Simulation summary

DFT (PBEsol) run on Sn₂AgSb₂ [P3̄m1], under an applied pressure of 2 GPa finished: V/N = 23.6 Å³ per atom
DFT (PBE) run on SnHfSrBaO₆ [F4̄3m] finished: V/N = 14.4 Å³ per atom
WC run on BiInCu₄ [F4̄3m] finished: V/N = 15.7 Å³ per atom
DFT (PBE) run on β-silicon nitride, [112̄0] axis strained uniaxially by +2% finished: V/N = 10.7 Å³ per atom; vs measured: unstrained Si3N4 (P63/m): volume = 10.40 Å³/atom (295 K, diffraction)